Simulation summary

BaBiO3 (barium bismuth oxide) (R3) was studied in DFT-LDA (remark: doubtful: it includes the strain energy of another functional's geometry), where its formation energy equals -2.11 eV/atom.
Within DFT-LDA, HgGaAlS3Se (P1) (-3% biaxial strain in the (010) plane) is found to have a volume per atom of 21.5 Å³ per atom.
intermetallic SrCu2Al3 (P6/mmm) (same cell size and shape as SrAg2Al3) was studied in MS2, where its N(E) within ~0.2 eV of E_F equals 0.338 states/eV per atom.
Within GGA-PBEsol, SiC (Imm2) is found to have a volume per atom of 11.2 Å³ per atom. Experimentally, SiC (24-layer polytype, R3m) has a volume of 10.37 Å³/atom (diffraction).